DFT results

We ran r²SCAN+rVV10 on the (110) surface of monoclinic BeP2O6 (beryllium polyphosphate) in C2/m and found that its valence band maximum below the vacuum level is 8.91 eV.
When orthorhombic Rb2MgP2S6 in Pnnm is calculated with r²SCAN+rVV10, the formation energy from the elements is -1.05 eV atom⁻¹.
When monoclinic SnWO4 (stannous tungstate) in P21/c is calculated with HSE, the calculated energy gap is 3.14 eV. When SnWO4 (β (cubic), P213) is measured, the band gap is 2.7 eV (direct, approximate).
When triclinic Li3CoSn2O8 in P-1 is calculated with r²SCAN, the volume is 10.9 Å3/atom.
We ran r²SCAN, for its lowest face on rhombohedral Sc5Ti4N7 in R-3m and found that its E_surf is 1.47 J m-2 and its work function is 3.19 eV.
When tetragonal Ta4Co8Ga3Al in I4/mmm is calculated with r²SCAN, from the Fermi surface, the average plasma frequency ω_p is 3.03 eV.
When cubic Mg3ZnS4 in P-43m is calculated with r²SCAN, the formation energy from the elements is -1.47 eV atom⁻¹.
We ran DD-r²SCANH with spin-orbit coupling on tetragonal Sn2O(SO4) (ditin(II) oxide sulfate) in P-421c and found that its calculated energy gap is 5.78 eV.
We ran HSE on triclinic In2GaAlO6 in P-1 and found that its calculated energy gap is 3.83 eV.
When Mo6NiZn3N2 in P21 (compare: mixture) is calculated with RPBE against the same mixture relaxed again, the energy above the competing-phase mixture (RPBE) is 8 meV per atom.
When YbIr3B in Pm-3m is calculated with r²SCAN, the volume is 14.6 Å3/atom.
When the (001) surface of triclinic FeAsO4 (iron(III) arsenate) in P-1 is calculated with r²SCAN+U, the E_surf is 0.32 J m-2.
When orthorhombic Bi2WO6 (BWO) in P212121 is calculated with HSE, the volume is 14.6 Å3/atom. Measurements on Bi2WO6 (Pca21) find a volume of 13.53 Å³/atom (296 K, diffraction).
We ran r²SCAN on rhombohedral Sc6UO12 in R-3 and found that its bulk modulus B is 169 GPa.
We ran r²SCAN on hexagonal Pb3Mn2V3O12F in P63/m and found that its calculated energy gap is 2.70 eV.
We ran GGA-PBEsol on trigonal Ti5Ta2Si2N10 in P-3m1 and found that its magnetic moment is 0.00 μ_B/atom.
We ran r²SCAN+rVV10 on In7Te8Cl5 in P1 and found that its volume is 33.5 Å3/atom.
We ran r²SCAN+rVV10 on monoclinic MnIn14GeTe8Se16 in Cm (remark: the magnetic order is undecided) and found that its largest local moment is 4.27 Bohr magnetons, its volume magnetization μ_0M is 0.04 T and its energy of the lowest non-ferromagnetic order relative to the ferromagnetic state is 0.0 meV per magnetic atom.
When orthorhombic Fe6GeSb3 in Cmcm is calculated with r²SCAN, the largest local moment is 2.93 Bohr magnetons, the volume magnetization μ_0M is 1.13 T, the absolute value of the spin polarization at E_F is 35 % and the energy of the lowest non-ferromagnetic order relative to the ferromagnetic state is 7 meV per magnetic atom.
When Ti4Al2ON in P-3m1 is calculated with r²SCAN, the bulk modulus B is 167 GPa.
When orthorhombic HfGeSi in Cmcm is calculated with r²SCAN, the magnetic moment is 0.00 μ_B/atom.
We ran r²SCAN+rVV10 on monoclinic In3Ga3As2Se6 in P2 and found that its G is 20 GPa and its Young's modulus is 50 GPa.
When the orthorhombic Sm3Pd3Ga8 (001) surface in Immm is calculated with r²SCAN (remark: on (001), nearest to Ga and Sm), the r²SCAN barrier height ΔE‡ for dissociating adsorbed H2 is 0.10 eV and the E_TS for H2 dissociation in r2SCAN is -0.07 eV.
We ran G0W0 with spin-orbit coupling on orthorhombic silver(I) nitrate and found that its calculated energy gap is 4.52 eV.
When orthorhombic LiSr2Nb5O10 in Cmc21 is calculated with HSE, the calculated min. direct gap is 2.38 eV.
When cubic Ga4Si3P3N13 in P-43n is calculated with GGA-PBEsol, the volume is 11.3 Å3/atom.
We ran r²SCAN on tetragonal Zn5Te4Se in I-4 and found that its volume is 27.3 Å3/atom.
When NaLi2Sr8Cu2Si4I2Cl3 in R-3m is calculated with r²SCAN+rVV10, the formation energy from the elements is -1.16 eV atom⁻¹.
When monoclinic In6AlAs7 in Cm is calculated with r²SCAN+rVV10, the bulk modulus B is 62 GPa.
When Mg6SbAsN2 in Pmma is calculated with r²SCAN+rVV10, the G is 75 GPa and the Young's modulus is 176 GPa.
We ran HSE on cubic Cu4Al4PSe6I in F-43m and found that its calculated energy gap is 1.74 eV.
We ran an estimate of Ce³⁺'s light (PBEsol ΔSCF and a learned potential's force constants, scaled to measurement) on tetragonal La5LuSi12N22 in P4nc and found that its estimated Ce³⁺ 5d→4f emission energy is 2.34 eV.